PET-OMat-S (machine-learned potential) gives MgZnO2 in R-3m (-1.5% biaxial strain in the (0001) plane) (remark: without LO-TO splitting) a highest optical phonon frequency at Γ of 537 cm-1.
PET-OMat-S (machine-learned potential) predicts that wurtzite AlN in P63mc (-0.8% uniaxial strain along [0001]) (remark: without LO-TO splitting) has a highest optical phonon frequency at Γ of 714 cm-1. When AlN (F-43m) is measured, the highest zone-centre phonon is 646 cm⁻¹ (film, infrared spectroscopic ellipsometry).
MACE-MPA-0 (machine-learned potential) gives PbZrBa2O6 in P4/mmm (remark: without LO-TO splitting) a highest optical phonon frequency at Γ of 634 cm-1.
PBE+D3(BJ) predicts that trigonal Se in P3221 (-1.5% uniaxial strain along [11-20]) (remark: without LO-TO splitting) has a highest optical phonon frequency at Γ of 203 cm-1. Experimentally, unstrained Se (trigonal, P3121) has a highest zone-centre phonon of 237 cm⁻¹ (A1 mode, Raman scattering).